ZrCo4Ga8 (#139) by DFT-PBE -> net magnetic moment 0.00 μB per atom
Mn2Co2N (#65), +1.5% [100] uniaxial strain by DFT-PBE -> net magnetic moment 1.40 μB per atom
1T-FeCl2 (P-3m1), -2% biaxial strain in the (0001) plane by rev-vdW-DF2 -> net magnetic moment 1.33 μB per atom [lab value: unstrained FeCl2 (R-3m): saturation moment per atom = 1.467 μB (single crystal, in a saturating field, 4.2 K, saturation magnetisation above the metamagnetic transition)]
Cr4Ga13Si4 (#216) by DFT-PBE -> net magnetic moment 0.10 μB per atom
MnFePt6 (#123) by DFT-PBEsol -> net magnetic moment 1.07 μB per atom
Mn3Rh4Si3 (#36) by DFT-PBE -> net magnetic moment 0.00 μB per atom
Mg2TiFe3O8 (#15) by DFT-r2SCAN -> net magnetic moment 0.00 μB per atom
MnFe3 (#123), (110) biaxial strain, ε = -2% by rSCAN -> net magnetic moment 2.20 μB per atom
Fe2PdNiB2 (Fmm2), on the lattice of Fe2CoNiB2 by DFT-PBE -> net magnetic moment 0.62 μB per atom
Fe3ScC (#221), constrained to the Fe3AlC lattice by DFT-r2SCAN -> net magnetic moment 1.06 μB per atom
Zn3V2O8 (#64) by PBE+U -> net magnetic moment 0.00 μB per atom
Ag2CoSnO4 (#12), alternating spin-up and spin-down (001) planes by PW91+U -> net magnetic moment 0.00 μB per atom
ReSTe (#187) by DFT-PBE -> net magnetic moment 0.07 μB per atom
BaGdCl5 (#15) by PBE+U -> net magnetic moment 1.00 μB per atom
Mn3Fe3SnGe (#187), under an applied pressure of 10 GPa by DFT (LDA) -> net magnetic moment 1.20 μB per atom
Ba2LaRuSe6 (#148), under an applied pressure of 1.5 GPa by DFT-PBEsol -> net magnetic moment 0.27 μB per atom
BaFeO3 (#194), +6.75% [1-100]/[11-20] shear strain by DFT (LDA) -> net magnetic moment 0.40 μB per atom [lab value: unstrained BaFeO3 (cubic perovskite, Pm-3m): saturation moment per atom = 0.7 μB (powder, in a saturating field, magnetisation)]
CoAlNi2 (#160) by DFT-PBEsol -> net magnetic moment 0.50 μB per atom
Ni2GeO4 (Fd-3m), +1.6% biaxial strain in the (001) plane, other dimensions held by DFT-PBEsol -> net magnetic moment 0.57 μB per atom
wüstite (FeO) by DFT (LDA) -> net magnetic moment 2.00 μB per atom
MnZnC2O6 (#148) by DFT-r2SCAN -> net magnetic moment 0.50 μB per atom
FeBr2, sheet by optB88-vdW -> net magnetic moment 1.33 μB per atom
Fe6Ga2C (P4/mmm), -3.6% biaxial strain in the (100) plane by WC -> net magnetic moment 1.10 μB per atom
Na8Ag6Fe2O9 (#147) by PBE+U -> net magnetic moment 0.00 μB per atom